DFT results

Compound; Symmetry; System; Functional; Volume per atom [Å³/atom]; measured
InBPSb; R3m; at 1.5 GPa; PBE+D3(BJ); 21.5; -
Pt6CoNiSi8; Cm; +2% biaxial strain in the (001) plane; SevenNet-l3i5 (machine-learned potential); 14.8; -
GaTe; Pm-3m; -; r²SCAN; 25.0; GaTe (C2/m): volume = 29.94 Å³/atom (diffraction)
h-scandium nitride; P6_3/mmc; -; GGA-PBE; 13.5; ScN (Fm-3m): volume = 11.46 Å³/atom (diffraction)